Calculated properties

zircon GdVO4 by HSE06 hybrid DFT => largest spin moment on one atom 6.941 μB
CrSCl, sheet, two layers, parallel, Cl over Cr by LDA (VWN) => largest spin moment on one atom 2.796 μB
MgMnSe2 (space group P4/mmm), (3+3) SL by HISS (remark: not the ground state) => largest spin moment on one atom 4.712 μB
CeAuGe (space group P6_3mc) by MVS (remark: doubtful: the cells may be in different spin or electronic states, so their differences needn't come from the stated change) => largest spin moment on one atom 1.065 μB; vs experiment: ordered moment 1.05 μB (for Ce, 1.5 K, neutron powder diffraction)
YLuCr2O8 (space group I-4m2), (1+1) SL by HSE06 hybrid DFT => largest spin moment on one atom 0.999 μB
MoTaO4 (space group P2/m) by r²SCAN+rVV10 => largest spin moment on one atom 2.501 μB
SrCaVO3 (space group P2/m), (1+1) SL by HSE06 hybrid DFT (remark: not the ground state) => largest spin moment on one atom 2.477 μB
Gd2MoO2 (space group I4/mmm) by HSE06 hybrid DFT => largest spin moment on one atom 6.865 μB
CrMoGe2O4 (space group R-3m), 1 + 1 superlattice by DFT (PBEsol) => largest spin moment on one atom 2.718 μB
Na2ZnFeF6 (space group C2/m), (1+1) SL by r²SCAN-L => largest spin moment on one atom 3.652 μB
GdTaO4 (space group P2/c) by PBEsol+SOC => largest spin moment on one atom 6.742 μB, largest orbital moment on one atom, in size 0.015 μB
CsGdS2 (space group R-3m) by PBEsol+U => largest spin moment on one atom 6.868 μB
KEuO2 (space group R-3m) by HSE06 hybrid DFT => largest spin moment on one atom 5.926 μB
Ce2AgAuGe2 (space group P3m1), (1+1) SL by HSE06 hybrid DFT => largest spin moment on one atom 0.993 μB
A-Gd2O3 by TASK => largest spin moment on one atom 6.746 μB
CrHfCN (space group Pmma), 2 + 2 superlattice by HSEsol => largest spin moment on one atom 2.573 μB
AmOCl (space group P4/nmm) by PBEsol+U+SOC => largest spin moment on one atom 5.678 μB, largest orbital moment on one atom, in size 2.073 μB
NpO2F2, isolated sheet, two monolayers in the same orientation, oxygen above fluorine by HSE03 => largest spin moment on one atom 1.122 μB
Mn2Ga2Se5, sheet by r2SCAN meta-GGA (remark: not the ground state) => largest spin moment on one atom 4.525 μB
Sr2MnZnO2S2 (space group P3m1) by N12-SX => largest spin moment on one atom 4.317 μB, median energy of the optical transitions 8.087 eV
ZrVTe4 (space group P-3m1), (1+1) SL by HSEsol => largest spin moment on one atom 1.899 μB
LaAmI6 (space group P-3), 2 + 2 superlattice by HSE06 hybrid DFT => largest spin moment on one atom 5.992 μB
MnCdSe2 (space group P-6m2), (2+2) SL by TASK (remark: not the ground state) => largest spin moment on one atom 4.538 μB
Au2NiRhO4 (space group R-3m), (1+1) SL by DFT (PBEsol) (remark: doubtful: two programs disagree under PBEsol) => largest spin moment on one atom 0.691 μB